First-principles data

[r2SCANh] tetragonal Sr₂TiMoO₆ (space group I4/m, #87): largest atomic moment = 0.92 μB, magnetisation = 0.00 T, lead of parallel spins over the best other order = -79 meV per magnetic atom
[r2SCAN+rVV10] triclinic Y₆PtI₁₀ (space group P1̄, #2), NM calculation: computed least direct gap = 0.81 eV
[hybrid DFT (HSE06)] RbErO2 (space group R-3m) (remark: 4f levels left out): computed least direct gap = 5.32 eV
[DFT (r2SCAN)] tetragonal KMgHg₆ (space group P4/mmm, #123): volume = 27.8 Å³/atom
[r2SCAN+rVV10] BaNiTeO6 (space group P312): computed band gap = 1.65 eV
[DFT (r2SCAN)] triclinic Tl₃ScF₆ (space group P1̄, #2): volume = 18.2 Å³/atom
[hybrid DFT (HSE06)] rhombohedral Tl₄Ba₃O₅ (space group R3̄m, #166): computed band gap = 2.54 eV
[DFT-PBE] monoclinic ScVN₂Cl₂ (space group P2₁/m, #11): density = 2.66 g/cm³, energy above competing phases = 210 meV/atom, cohesive energy = 5.18 eV/atom
[DFT (r2SCAN)] orthorhombic LuNiGe (space group Pnma, #62): formation energy = -0.83 eV/atom
[DFT (r2SCAN)] orthorhombic K₂Mn₃S₄ (space group C222, #21): largest atomic moment = 4.06 μB, magnetisation = 0.28 T
[r2SCAN+rVV10] orthorhombic K₂Ru₃BeP₄ (space group C222, #21): density = 4.39 g/cm³, energy above competing phases = 89 meV/atom, cohesive energy = 4.57 eV/atom, states at Fermi level = 0.43 per eV per atom
[hybrid DFT (HSE06)] orthorhombic LiBaBi (space group Pnma, #62): computed band gap = 0.94 eV
[DFT (r2SCAN)] EuFe2As2 (space group I4/mmm): largest atomic moment = 6.83 μB, magnetisation = 0.00 T, size of the spin polarisation at Fermi level = 0.0 %, lead of parallel spins over the best other order = -59 meV per magnetic atom [expt.: ordered moment 6.8 μB (for Eu, in the orthorhombic phase that it takes on cooling); EuFe2As2 (Fmmm): saturation moment per atom 1.4 μB (in a saturating field, along c, 2 K, SQUID magnetometry)]
[DFT (r2SCAN)] monoclinic NaMn₃B₂O₉ (space group C2/m, #12): formation energy = -2.12 eV/atom
[DFT (r2SCAN)] rhombohedral Tb₂Rh₃Cu (space group R3̄m, #166) (remark: 4f moments left out): magnetic moment = 0.00 μB/atom
[DFT-PBE] Ni5Co4Se8 (space group F-43m): density = 6.71 g/cm³, energy above competing phases = 27 meV/atom, cohesive energy = 4.08 eV/atom, states at Fermi level = 0.83 per eV per atom